First-principles data

Task: estimate the PBEsol result for PbGeSTe [Cm] (remark: without LO-TO splitting).
Answer: highest zone-center phonon 233 cm⁻¹

Task: estimate the HSE06 result for wurtzite cadmium telluride [P6_3mc] (+1% uniaxial strain along [0001], other dimensions held).
Answer: computed band gap 1.5 eV
As measured, CdTe (P63mc) has a band gap of 1.47 eV (film, UV-Vis absorption).

Q: What does r2SCAN give for Mg2PtZn [P4/mmm]?
A: The density is 7.962 g/cm³, the mean distance to the nearest neighbour is 2.776 Å, the lattice constant a is 4.242 Å, the lattice constant c is 3.583 Å and the mean distance from the Zn site to its 12 nearest neighbours is 2.850 Å.

Task: estimate the r2SCAN+D3(BJ) result for Ca3Al2O6 [I4/mmm].
Answer: static dielectric constant 15
Experiment gives Ca3Al2O6 (Pa-3) a static permittivity of 14.5 (ceramic, microwave frequency, sintered at 1425 C).

Task: estimate the PET-OMat-S (machine-learned potential) result for Cd5MgS4Te2 [P3m1].
Answer: lowest optical phonon at the zone centre (negative if imaginary) 24.92 cm⁻¹

Task: estimate the r2SCAN result for Ca4PTe2Cl [I4/mmm].
Answer: lowest optical phonon at the zone centre (negative if imaginary) 55.66 cm⁻¹, mean electronic relative permittivity 5.378, long-wavelength refractive index (mean over directions) 2.319 and birefringence (extraordinary less ordinary index) -0.007

Q: What does PBEsol give for MoSi2-type Ti2Pd [I4/mmm] (-2.25% uniaxial strain along [100])?
A: The computed band gap is 0.0 eV.

Q: What does r2SCAN+D3(BJ)-ATM give for In4Bi3SbS12 [Pm]?
A: The volume is 24 Å³ per atom.

Task: estimate the rSCAN result for Mg3STe2 [P-3m1].
Answer: computed smallest direct gap 1.855 eV

Q: What does MS-B86bl give for ZrTiNi4Si4 [Cmmm]?
A: The density of states within about 0.4 eV of the Fermi level is 0.643 states/eV per atom and the energy of mixing from ZrNi2Si2 and TiNi2Si2 in the I4/mmm structure is 9.171 meV/atom.

Task: estimate the PBEsol result for w-boron nitride [P6_3mc] (+3.38% shear strain between [1-100] and [11-20]) (remark: without LO-TO splitting).
Answer: highest zone-center phonon 1120 cm⁻¹
Measurements on unstrained BN (hexagonal, AA' stacking, P63/mmc) find a highest zone-centre phonon of 1366 cm⁻¹ (Raman spectroscopy).

Q: What does MACE-MPA-0 (machine-learned potential) give for Ag4Ge2Te5S [Cm]?
A: The volume is 31 Å³ per atom.

Task: estimate the PBEsol result for ZnSnF6 [R-3].
Answer: formation energy -2.4 eV per atom

Task: estimate the r2SCAN result for Ti2HfVGe2 [P-4m2] (remark: without LO-TO splitting).
Answer: highest zone-center phonon 317 cm⁻¹

Q: What does PBEsol give for Sn2Sb2Te5 [Cm]?
A: The formation energy is -0.2 eV per atom.

Q: What does PET-OMAD-S (machine-learned potential) give for Cs4TlI4Cl [I4] (+0.8% uniaxial strain along [100])?
A: The lowest optical phonon at the zone centre (negative if imaginary) is 19.28 cm⁻¹.

Task: estimate the TM result for SnSi3 [Cm].
Answer: volume 23 Å³ per atom

Task: estimate the PET-OMAD-S (machine-learned potential) result for Au6In [C2/m].
Answer: formation energy -0.1 eV per atom

Q: What does PBEsol give for RbTl2NbSe4 [I-42m]?
A: The volume is 31 Å³ per atom.

Q: What does r2SCAN give for KMg4Sb3 [P4/mmm] (remark: without LO-TO splitting)?
A: The highest zone-center phonon is 280 cm⁻¹.

Task: estimate the r2SCAN+D3(BJ) result for vanadium diselenide (VSe2) [P6_3/mmc] (on the lattice of VS2) (remark: without LO-TO splitting).
Answer: highest zone-center phonon 385 cm⁻¹

Task: estimate the HSE06 result for α-Ta2C [P-3m1] (+1.6% biaxial strain in the (11-20) plane).
Answer: lowest optical phonon at the zone centre (negative if imaginary) 117.5 cm⁻¹

Task: estimate the PET-OMat-S (machine-learned potential) result for TiCoSi [P6_3mc].
Answer: volume 13 Å³ per atom

Task: estimate the PBEsol result for InAl4N4As [R3m].
Answer: lowest optical phonon at the zone centre (negative if imaginary) 61.35 cm⁻¹

Task: estimate the MACE-MPA-0 (machine-learned potential) result for Hg5MnSe2Te4 [P3m1] (remark: not the ground state).
Answer: elastic constant C44 12.24 GPa, Poisson's ratio (Hill average) 0.341, longitudinal speed of sound in a polycrystal 2.901 km/s, transverse speed of sound in a polycrystal 1.425 km/s and elastic Debye temperature 146.5 K

Task: estimate the r2SCAN result for Pb3GeS4 [Amm2] (on the lattice of Pb3SnS4).
Answer: lowest optical phonon at the zone centre (negative if imaginary) -128.2 cm⁻¹, mean electronic relative permittivity 11.80 and long-wavelength refractive index (mean over directions) 3.435

Task: estimate the r2SCAN result for Mg5S3SeTe [Imm2] (remark: without LO-TO splitting).
Answer: highest zone-center phonon 381 cm⁻¹

Q: What does LDA+U give for Pb3InO [Pm-3m] (remark: without LO-TO splitting)?
A: The highest zone-center phonon is 145 cm⁻¹.

Task: estimate the r2SCAN result for InAl2N3 [Cmc2_1].
Answer: volume 12 Å³ per atom

Q: What does r2SCAN give for Mg5SSe4 [Immm] (+2.4% uniaxial strain along [010]) (remark: without LO-TO splitting)?
A: The highest zone-center phonon is 327 cm⁻¹.

Q: What does PET-OMAD-S (machine-learned potential) give for Hf6PtAl2 [P-62m]?
A: The formation energy is -0.5 eV per atom.

Task: estimate the PET-OMat-S (machine-learned potential) result for Mn3Pt2 [P4/mmm] (remark: not the ground state; without LO-TO splitting).
Answer: highest zone-center phonon 253 cm⁻¹